Calculations on trigonal InBAs<sub>2</sub> [P3m1] with GGA-PBEsol yield an electronic DOS in a window of about ±0.2 eV centered on the Fermi energy of 0.182 states/eV per atom. Calculations on MnFeAs [P4/nmm] with PET-OMat-S (machine-learned potential) yield a heat of formation of -0.2 eV atom⁻¹. With r²SCAN, we obtain for rhombohedral In<sub>2</sub>Al<sub>3</sub>N<sub>2</sub>As<sub>3</sub> [R3m] an electronic DOS in a window of about ±0.2 eV centered on the Fermi energy of 0.078 states/eV per atom. In the lab, SrS (Fm-3m) shows a band gap of 4.1 eV. Calculations on rock-salt SrS [Fm-3m] with GGA-PBE yield a calculated band gap of 2.5 eV. Calculations on hexagonal Ti<sub>4</sub>CrAlN<sub>2</sub> [P-6m2] with GGA-PBEsol yield a heat of formation of -1.1 eV atom⁻¹. With SevenNet-0 (machine-learned potential), we obtain for orthorhombic In<sub>3</sub>B<sub>5</sub>C [Amm2] (remark: doubtful: it relaxed to a cell whose proportions differ from the given one's by over 8%) a heat of formation of 0.5 eV atom⁻¹. With GGA-PBE, we obtain for trigonal CsInMoWO<sub>8</sub> [P3m1] an elastic stiffness constant C<sub>33</sub> of 16.77 GPa, an elastic stiffness constant C<sub>44</sub> of 11.09 GPa, a ν<sub>H</sub> of 0.244, a polycrystalline P-wave velocity of 3.086 km s⁻¹, a speed of sound (shear waves, polycrystal) of 1.795 km s⁻¹ and a Debye temperature (elastic) of 213.0 K. Calculations on tetragonal TiTaRu<sub>2</sub> [P4/mmm] with MACE-MPA-0 (machine-learned potential) yield a lowest ω<sub>opt</sub>(Γ) (< 0 if imaginary) of 99.42 cm-1. With B3LYP, we obtain for monoclinic Zr<sub>2</sub>TiGeO<sub>8</sub> [Cm] (at 5 GPa) a calculated band gap of 5.1 eV. With GGA-PBE, we obtain for orthorhombic Ba<sub>2</sub>BiTaO<sub>6</sub> [Pmm2] (+4.5% biaxial strain in the (001) plane) a longest Bi–X distance (X = first-shell neighbor) of 2.502 Å and an out-of-plane strain normal to (001) of -8.331 %. With PET-MAD-S 1.6 (machine-learned potential), we obtain for Cl6 Cs1 In1 Li1 Rb1 [F-43m, #216] a lowest ω<sub>opt</sub>(Γ) (< 0 if imaginary) of 28.86 cm-1. With GGA-PBEsol, we obtain for ZrHfO4 [R-3m] (on the lattice of ZrTiO4) a calculated lowest direct band-gap energy E<sub>dir</sub> of 3.893 eV. Measurements on unstrained Zn3P2 (P42/nmc) find a band gap of 1.5 eV (300 K, direct). Calculations on alpha-Zn<sub>3</sub>P<sub>2</sub> (-3% uniaxial strain along [110]) with HSE06@PBE yield a calculated band gap of 0.9 eV. Calculations on monoclinic NiAsSe<sub>3</sub> [C2/m] with rev-vdW-DF2 yield a heat of formation of -0.1 eV atom⁻¹. With SCAN, we obtain for rhombohedral Sr<sub>3</sub>VMnO<sub>8</sub> [R3m] a largest single-site spin moment (m<sub>max</sub>) of 1.640 Bohr magnetons. With GGA-PBEsol, we obtain for rhombohedral ordered Cd<sub>0.5</sub>Zn<sub>0.5</sub>S<sub>0.5</sub>Se<sub>0.5</sub> [R3m] (on the lattice of HgZnSSe) an average nearest-neighbor distance ⟨d<sub>NN</sub>⟩ of 2.438 Å and a Cd-site bond length averaged over the 4 nearest neighbours of 2.555 Å.